Computed values

DFT-PBEsol predicts that monoclinic Ga₃BAsBi₃ (No. 8) has an atomic volume of 26.1 Å3/atom.
DFT-r2SCAN gives Heusler GaCo₂Ti (biaxially strained by +3% in the (001) plane) an atomic volume of 12.5 Å3/atom. When unstrained GaCo2Ti (Fm-3m) is measured, the volume is 12.47 Å³/atom (diffraction).
PET-OMAD-S (machine-learned potential) gives cubic SnAlPt (No. 216) an atomic volume of 19.4 Å3/atom.
DFT-r2SCAN predicts that V5RuGe2 (P-4m2) has an atomic volume of 13.2 Å3/atom.
DFT-r2SCAN gives rhombohedral RhKSe₂ (No. 160) (biaxially strained by +3% in the (0001) plane) an atomic volume of 23.8 Å3/atom.
DFT-HSE06 gives cubic Pd₃V (No. 221) (+0.75% axial strain in the [111] direction) (remark: not the ground state; doubtful) an atomic volume of 15.0 Å3/atom. Experimentally, unstrained Pd3V (I4/mmm) has a volume of 14.34 Å³/atom (diffraction).
MACE-MPA-0 (machine-learned potential) predicts that orthorhombic Zn₂Ca₂Eu (No. 65) has an atomic volume of 30.0 Å3/atom.
DFT-HSE06 gives hexagonal VB₂ (+1.5% axial strain in the [0001] direction) an atomic volume of 7.7 Å3/atom. In experiments on unstrained VB2 (P6/mmm), the volume is 7.82 Å³/atom (diffraction).